First-principles data

According to r2SCAN meta-GGA, AuAg2Y2Ca [No. 107] has a unit-cell edge length a of 5.113 Å, a c-axis lattice parameter of 21.91 Å, a density of 7.314 g/cc, an avg. NN distance r_NN of 3.086 Å and an avg. distance from Ca to its 14 NNs of 3.406 Å.

According to HSE06 hybrid DFT, Na2KP [No. 59] has a unit-cell edge length a of 4.923 Å, a b of 6.445 Å, a c-axis lattice parameter of 7.080 Å, a density of 1.716 g/cc, an avg. NN distance r_NN of 3.062 Å and a shortest center-to-vertex distance in the P coordination polyhedron of 2.926 Å.

According to r2SCAN meta-GGA, ZrNi2Cu [I-4m2] has a unit-cell edge length a of 3.663 Å, a c-axis lattice parameter of 7.900 Å, a density of 8.528 g/cc and an avg. NN distance r_NN of 2.590 Å.

At the r2SCAN meta-GGA level, FrKCl2 [R-3m] shows a unit-cell edge length a of 4.698 Å, a c-axis lattice parameter of 23.77 Å, a density of 3.651 g/cc and an avg. NN distance r_NN of 3.286 Å.

According to r2SCAN meta-GGA, WV [No. 227] (+0.75% equibiaxial strain in (111)) has a unit-cell edge length a of 6.167 Å, a density of 13.30 g/cc, an avg. NN distance r_NN of 2.637 Å, a shortest center-to-vertex distance in the W coordination polyhedron of 2.641 Å, a maximum distance from W to its first-shell neighbors of 2.680 Å and an out-of-plane strain normal to (111) of -0.915 %.

According to r2SCAN meta-GGA, ordered Hf0.5Zr0.5Mo2 [No. 216] has a unit-cell edge length a of 7.569 Å, a density of 10.01 g/cc and an avg. NN distance r_NN of 2.830 Å.

According to r2SCAN meta-GGA, ceria (CeO2) [Fm-3m] (+0.5% biaxial strain in the (111) plane) has a unit-cell edge length a of 5.443 Å, a density of 7.091 g/cc, an avg. NN distance r_NN of 2.341 Å, a shortest center-to-vertex distance in the Ce coordination polyhedron of 2.341 Å, a maximum distance from Ce to its first-shell neighbors of 2.362 Å and an out-of-plane strain normal to (111) of -0.575 %. Experiment gives unstrained CeO2 (Fm-3m) a = 5.409 Å (powder, minor phase in V-Ti-Cr-Fe alloy, XRD Rietveld refinement). Experiment gives unstrained CeO2 (cubic, Fm-3m) a density of 7.13 g/cm³ (polycrystal, 294 K).

According to r²SCAN+D3(BJ), Zr3S4Te2 [No. 156] (-1% equibiaxial strain in (0001)) has a unit-cell edge length a of 3.725 Å, a c-axis lattice parameter of 18.69 Å, a density of 4.858 g/cc, an avg. NN distance r_NN of 2.629 Å, a shortest center-to-vertex distance in the Te coordination polyhedron of 2.897 Å and a maximum distance from Te to its first-shell neighbors of 2.899 Å.

At the r2SCAN meta-GGA level, ordered Ta0.5Nb0.5N [No. 189] shows a unit-cell edge length a of 5.100 Å, a c-axis lattice parameter of 5.762 Å, a density of 11.59 g/cc and an avg. NN distance r_NN of 2.227 Å.

According to r²SCAN+D3(BJ), Sn2HfTe6 [No. 164] (-1% equibiaxial strain in (0001)) has a unit-cell edge length a of 4.023 Å, a c-axis lattice parameter of 20.44 Å, a density of 6.849 g/cc, an avg. NN distance r_NN of 2.915 Å, a shortest center-to-vertex distance in the Te coordination polyhedron of 2.893 Å and a maximum distance from Te to its first-shell neighbors of 2.929 Å.

At the r2SCAN meta-GGA level, chalcopyrite silver aluminum sulfide shows a unit-cell edge length a of 5.730 Å, a c-axis lattice parameter of 10.35 Å, a density of 3.891 g/cc and an avg. NN distance r_NN of 2.336 Å. Measurements on it find a = 5.707, c = 10.28 Å (chalcopyrite, 298 K) and a density of 3.94 g/cm³ (chalcopyrite).

According to HSE06 hybrid DFT, chalcopyrite silver indium telluride (at p = 1 GPa) has a unit-cell edge length a of 6.482 Å, a c-axis lattice parameter of 12.73 Å, a density of 5.937 g/cc, an avg. NN distance r_NN of 2.787 Å, a shortest center-to-vertex distance in the Ag coordination polyhedron of 2.785 Å and a maximum distance from Ag to its first-shell neighbors of 2.785 Å. Experiment gives AgInTe2 (chalcopyrite, I-42d) at ambient pressure a = 6.42, c = 12.59 Å (298 K) and a density of 6.12 g/cm³ (X-ray).

At the r²SCAN+D3(BJ) level, β-titanium tribromide (at p = 2 GPa) shows a unit-cell edge length a of 6.349 Å, a c-axis lattice parameter of 5.823 Å, a density of 4.698 g/cc, an avg. NN distance r_NN of 2.540 Å, a shortest center-to-vertex distance in the Br coordination polyhedron of 2.540 Å and a maximum distance from Br to its first-shell neighbors of 2.540 Å. Experiment gives TiBr3 (P63/mcm) at ambient pressure a = 6.595, c = 6.095 Å (powder). Experiment gives TiBr3 (rhombohedral, R-3) at ambient pressure a density of 4.24 g/cm³ (X-ray diffraction).

According to r²SCAN+D3(BJ), GaInTe3 [No. 36] (+3% uniaxial strain parallel to [100]) has a unit-cell edge length a of 4.360 Å, a b of 21.53 Å, a c-axis lattice parameter of 6.924 Å, a density of 5.798 g/cc, an avg. NN distance r_NN of 2.684 Å and a shortest center-to-vertex distance in the Te coordination polyhedron of 2.583 Å.

At the r2SCAN meta-GGA level, zinc-blende aluminum phosphide [No. 216] (-2.4% equibiaxial strain in (111)) shows a unit-cell edge length a of 5.409 Å, a density of 2.435 g/cc, an avg. NN distance r_NN of 2.335 Å, a shortest center-to-vertex distance in the P coordination polyhedron of 2.335 Å, a maximum distance from P to its first-shell neighbors of 2.364 Å and an out-of-plane strain normal to (111) of 1.268 %. Measurements on unstrained AlP (cubic, F-43m) find a density of 2.4 g/cm³ (300 K). Measurements on unstrained AlP (zincblende, F-43m) find a = 5.464 Å.

At the HSE06 hybrid DFT level, BiAlO3 [No. 12] (-1% equibiaxial strain in (001)) shows a unit-cell edge length a of 9.570 Å, a b of 3.851 Å, a c-axis lattice parameter of 6.636 Å, a density of 7.808 g/cc, an avg. NN distance r_NN of 1.927 Å and a shortest center-to-vertex distance in the O coordination polyhedron of 1.874 Å. Experimentally, unstrained BiAlO3 (perovskite, R3c) has a density of 8.201 g/cm³ (from unit-cell volume).